## In2GaF5 in I4mm
vdW-DF3-opt1 results
theoretical minimum vertical band gap: 2.627 eV

## NOClF4 in I4cm, pressurized to 4.5 GPa
vdW-DF2 results
theoretical minimum vertical band gap: 2.158 eV

## InAl3P4 in I4/mmm, keeping the InAl3As4 lattice
HSE06 results
theoretical band gap: 0.00 eV

## HgCdSSe in R3m
LDA results
elastic stiffness coefficient c44: 13.51 GPa
VRH Poisson's ratio: 0.376
polycrystalline longitudinal elastic wave velocity vl: 3.486 km s⁻¹
speed of sound (shear waves, polycrystal): 1.554 km s⁻¹
ΘD (elastic): 175.9 K

## BaAg2 in P6/mmm
HSEsol results
softest optical mode frequency at q = 0 (negative if unstable): 69.17 cm^-1

## RbBeP in P6_3/mmc
HSE06 results
theoretical minimum vertical band gap: 1.629 eV

## Li3Lu3Zn2Ag in P-62m
MS-B86bl results
heat of formation: -0.17 eV/atom

## 2H-WSe2 in P63/mmc
optB88-vdW results
heat of formation: -0.54 eV/atom
observed: formation enthalpy -190 kJ/mol, or -0.64 eV per atom (at 298 K)

## RbAu3Si in R3m
HSE06 results
cell volume per atom: 23.7 Å3/atom

## Rb4Pd2Se3S in Cm
r2SCAN results
static k value: 8.9

## Ca2SbF in Pmmn
r2SCAN results
softest optical mode frequency at q = 0 (negative if unstable): 60.29 cm^-1
orientation-averaged phonon thermal conductivity at 300 K: 2.620 W/m-K
isotropic average of the lattice thermal conductivity tensor at 300 K in the absence of isotopic disorder: 2.634 W/m-K

## BaCa3O4 in P4/mmm
CAM-B3LYP+SOC results
cell volume per atom: 16.1 Å3/atom

## HfSnSe4 in P-1
rVV10 results
cell volume per atom: 26.7 Å3/atom

## MgCdZn2Se2S2 in C2
vdW-DF2 results
average electron effective mass: 0.12 m_e

## AlB3N3P in R3m
PBEsol results
cell volume per atom: 8.5 Å3/atom

## Mo2NiGa in F-43m
r2SCAN-L results
heat of formation: 0.09 eV/atom

## RbLi2BiBr6 in R-3
PBEsol results
hole eff. mass (directional harmonic avg.): 1.819 m_e
shear modulus (VRH average): 6.49 GPa
Young's modulus (Voigt–Reuss–Hill average): 16.59 GPa
elastic stiffness coefficient c11: 27.43 GPa
elastic stiffness coefficient c12: 8.91 GPa
elastic stiffness coefficient c13: 6.11 GPa

## NbMo2Se2Te4 in P3m1, -4.5% biaxial strain in the (0001) plane
HISS+SOC results
theoretical band gap: 0.00 eV

## Ti2SnS5Se in P3m1
LDA results
heat of formation: -1.10 eV/atom

## MgLaPd2Ge in I-4m2
MACE-MPA-0 (machine-learned potential) results
softest optical mode frequency at q = 0 (negative if unstable): 61.53 cm^-1

## Mg3ZnO4 in P4/nmm
DD-RSH-CAM results
theoretical band gap: 6.35 eV

## V2SiMoC4 in P3m1, (0001) biaxial strain, ε = -1%
HSE06 results
near-Fermi-level density of states (DOS, window half-width ≈ 0.2 eV): 0.304 states/eV per atom
strain energy: 2.477 meV per atom
mean biaxial stress (tension positive): -3.285 GPa

## VPt5 in Cmmm, keeping the TiPt5 lattice
PBEsol results
softest optical mode frequency at q = 0 (negative if unstable): 92.41 cm^-1

## YZrB4 in P6/mmm, 1 + 1 superlattice
HSE06 results
K0: 208 GPa

## KNa2Sb in R3m
PBEsol results
heat of formation: -0.38 eV/atom

## chalcopyrite CuBSe2, uniaxially strained by +3% along [110]
HSE06 results
theoretical minimum vertical band gap: 2.284 eV

## Pb3Zn2STe4 in Cm
r2SCAN results
remark: without LO-TO splitting
top zone-centre optical mode: 289 cm^-1

## Mg4ZnS2Se3 in Imm2, +1.5% biaxial strain in (001), no Poisson relaxation
HSE06 results
theoretical band gap: 3.48 eV

## Ni2B (dinickel boride) in I4/mcm
HISS results
near-Fermi-level density of states (DOS, window half-width ≈ 0.2 eV): 0.335 states/eV per atom

## Ba2AuBi in Fm-3m
M06-HF results
theoretical band gap: 4.84 eV

## Li2TlAsS4 in I-42m
LDA results
remark: without LO-TO splitting
top zone-centre optical mode: 387 cm^-1

## SnSi3 in Cmcm, (001) biaxial strain, ε = -3%
SG4 results
cell volume per atom: 22.2 Å3/atom